Computed values

With DFT (LDA), we obtain for tetragonal LiInO [P4/mmm, No. 123] (biaxial ε∥ = -0.75%, (001) plane) a mean atomic volume of 12.4 Å^3/atom.
Calculations on Cu2CdGeSe4 [I-42m] with DFT (r2SCAN) yield a mean atomic volume of 23.1 Å^3/atom.
With MACE-MPA-0 (machine-learned potential), we obtain for orthorhombic NbHfSiO₆ [Imm2, No. 44] a mean atomic volume of 9.8 Å^3/atom.
With DFT (PBEsol), we obtain for hexagonal tungsten disilicide [P6/mmm, No. 191] a mean atomic volume of 13.8 Å^3/atom. As measured, WSi2 (I4/mmm) has a volume of 13.48 Å³/atom (diffraction).